According to PET-MAD-S 1.6 (machine-learned potential), MoSeTe in C2/m, monoclinic (remark: doubtful: it includes the strain energy of another functional's geometry) has an E<sub>form</sub> of -0.5 eV atom⁻¹.

According to MACE-MPA-0 (machine-learned potential), Ti3Ta3Al2C4 in P3m1 has an elastic constant C<sub>44</sub> of 139.8 GPa and an isotropic Poisson ratio (VRH) of 0.234.

At the MACE-MPA-0 (machine-learned potential) level, CdAl2SO3 in R-3m shows a modulus of rigidity (Hill average) of 44.93 GPa, a Young's modulus (Voigt–Reuss–Hill average) of 121.8 GPa, a highest Γ-point phonon frequency of the simulation cell of 621.1 cm⁻¹, a mixing energy relative to CdAl<sub>2</sub>O<sub>4</sub> and CdAl<sub>2</sub>S<sub>4</sub> in the Fd-3m structure of 142.9 meV/atom, an isotropic Poisson ratio (VRH) of 0.356 and a longitudinal wave velocity of the polycrystalline aggregate of 6.550 km/s.

According to LDA, an isolated sheet of beta-hafnium nitride iodide (3 ML) has a calculated lowest direct bandgap of 2.030 eV.

According to PBEsol, a neutral Ta-on-Nb antisite defect (TaNb) in TaNbTe<sub>8</sub> in P422, tetragonal (supercell size: 40 atoms, reference: pure elements) has an energy of formation of 0.4 eV.

According to MACE-MPA-0 (machine-learned potential), an Al-for-Ga substitution (AlGa) in Ag<sub>3</sub>Ga in Pm-3m, cubic (1-in-8 replacement) has an energy of substitution of -0.1 eV.

According to rev-vdW-DF2, PdAu in Pm-3m, cubic has a calculated energy gap of 0.0 eV.

According to PBEsol, the (11-20) surface plane of Pb<sub>2</sub>SSe in R-3m, rhombohedral (4.2 Å thin film) has a valence band maximum below the vacuum level of 4.8 eV.

At the r²SCAN level, a F-for-O substitution (FO) (next to 3 Ni) in Ni<sub>3</sub>Zn<sub>2</sub>O<sub>8</sub> in P6<sub>3</sub>mc, hexagonal (1-in-16 replacement) (remark: doubtful: the moment doesn't fit the electron count, so bands are partly filled on this k-mesh) shows a calculated energy gap between occupied and unoccupied states of 0.000 eV.

According to LDA, TiCl<sub>4</sub> (titanium(IV) chloride) in C2/c, monoclinic has a volume per atom of 22 Å³ per atom. In the lab, TiCl4 (P21/c) shows a volume of 29.62 Å³/atom (150 K, diffraction).

According to revTPSS, the (11-20) surface plane of Al<sub>2</sub>AsSb in R3m, rhombohedral (6.2 Å thin film) (remark: doubtful: the gap is so narrow that the bands may be crossed or inverted) has a calculated energy gap of 0.0 eV.

At the LAK level, Nb<sub>5</sub>Te<sub>2</sub>S<sub>2</sub> in C2/m, monoclinic shows an average DOS within approximately ±0.4 eV of the Fermi level of 0.501 states/eV per atom.

At the PBEsol level, SnSi<sub>5</sub>C<sub>6</sub> in Pm, monoclinic (remark: doubtful: it includes the strain energy of another functional's geometry) shows an E<sub>form</sub> of 0.0 eV atom⁻¹.

According to PBE, a neutral missing Hf atom (VHf) (site 2 of 2) in Hf<sub>3</sub>ZrO<sub>8</sub> in I-42m, tetragonal (supercell size: 24 atoms, reference: pure elements) has an energy of formation of 16.7 eV.

According to r²SCAN, the (100) surface plane of PdNiInSb in Pmn2<sub>1</sub>, orthorhombic (3.6 Å thin film) has an average DOS within approximately ±0.2 eV of the Fermi level of 0.642 states/eV per atom.

According to PBE, SnS<sub>2</sub> (tin(IV) sulfide) in I4<sub>1</sub>/amd, tetragonal has an a of 7.464 Å and a unit-cell edge length c of 10.54 Å.